DFT results

With DFT-PBE, we obtain for La2CdS4 (Fd-3m) (on the lattice of Lu2CdS4) a mean distance to the nearest neighbour of 2.531 Å and a mean distance from the La site to its 6 nearest neighbours of 2.758 Å.
Calculations on HgCsBr₃ (No. 221) (-1% uniaxial strain along [111]) with DFT (r2SCAN) yield a volume of 35.2 Å³/atom. In experiments on unstrained HgCsBr3 (Pm-3m), the volume is 38.42 Å³/atom (diffraction).
With PBE+D3(BJ), we obtain for ZnGaAlO₄ (No. 160) (+3% uniaxial strain along [11-20]) a mean electron mass of 0.25 m_e.
Calculations on ordered Ga₀.₅In₀.₅N (No. 166) with DFT-PBEsol yield a calculated smallest direct gap of 0.609 eV. When Ga0.5In0.5N (alloy, wurtzite, P63mc) is measured, the band gap is 1.75 eV (film, 295 K, optical absorption).
Calculations on CuAs₂ (No. 58) with DFT-PBE yield a density of states within about 0.2 eV of the Fermi level of 0.432 states/eV per atom.
With DFT-PBEsol, we obtain for Pt₃PdSiGe₃ (No. 6) (-1% biaxial strain in the (001) plane) a density of states within about 0.2 eV of the Fermi level of 0.286 states/eV per atom, an energy relative to the unstrained cell of 2.472 meV/atom and a mean in-plane stress, positive in tension of -2.295 GPa.
With DFT-PBEsol, we obtain for NiCo₂Fe₂ (No. 107) a volume of 10.8 Å³/atom.
Calculations on alpha-quartz-type CO₂ (at 2.5 GPa) with DFT-PBEsol yield a mean electron mass of 1.07 m_e.
Calculations on BiCd₂ (No. 191) (on the lattice of In2Bi) with LAK (remark: doubtful) yield a density of states within about 0.2 eV of the Fermi level of 0.574 states/eV per atom.
With CHGNet 0.3.0 (machine-learned potential), we obtain for Au₂Ba₃ (No. 148) (-1% biaxial strain in the (0001) plane) a volume of 39.0 Å³/atom.
Calculations on MgTiO3 (Cm) with DFT (LDA) (remark: doubtful) yield a hole mass (harmonic mean over directions) of 1.990 m_e.
Calculations on PbK₂Br₆ (No. 128) with DFT (r2SCAN) yield a mean electron mass of 0.43 m_e.
Calculations on MoTiHf₂Si₄ (No. 47) with DFT (r2SCAN) yield a density of states within about 0.2 eV of the Fermi level of 0.544 states/eV per atom.
Calculations on NbTaO₅ (No. 10) (+2.25% shear strain between [001] and [010]) with DFT-PBEsol yield a mean electron mass of 0.66 m_e.
With PBE+D3, we obtain for orthorhombic ZnSiN₂ a calculated smallest direct gap of 3.859 eV.
With PBE0@PBE, we obtain for WAu₂S₄ (No. 111) (+1.5% uniaxial strain along [110]) a calculated smallest direct gap of 2.380 eV.
With PBE+D3(BJ), we obtain for Bi₂O₂Se (No. 139) (-4.5% uniaxial strain along [001]) (remark: without LO-TO splitting) a top optical phonon of 443 cm-1.
With PBE+D3(BJ), we obtain for Al₃B₅N₈ (No. 156) (at 2 GPa) a volume of 9.5 Å³/atom.
With PBEsol+D3(BJ), we obtain for Bi₅SbSe₂Te₇ (No. 156) (remark: doubtful: the gap is so narrow that the bands may be crossed or inverted) a calculated smallest direct gap of 0.138 eV.
Calculations on LaH3 (Fm-3m) with LDA (VWN) yield a calculated band gap of 0.00 eV. Measurements on it find an optical gap of 1.87 eV.
Calculations on ordered NaBr₀.₇₅Cl₀.₂₅ (No. 221) (+2% biaxial strain in the (001) plane, other dimensions held) with DFT (LDA) yield a hole mass (harmonic mean over directions) of 0.944 m_e, an energy relative to the unstrained cell of 3.536 meV/atom and a mean in-plane stress, positive in tension of 1.240 GPa.
Calculations on AlInO₃ (No. 8) with MS2 yield a calculated band gap of 2.28 eV.
With DFT (LDA), we obtain for BiSbTe₃ (No. 11) (-0.5% biaxial strain in the (001) plane) (remark: doubtful: the gap is so narrow that the bands may be crossed or inverted) a calculated smallest direct gap of 0.107 eV.
Calculations on Hf2ZrTiO8 (P-42m) with MACE-MPA-0 (machine-learned potential) yield a volume of 11.0 Å³/atom.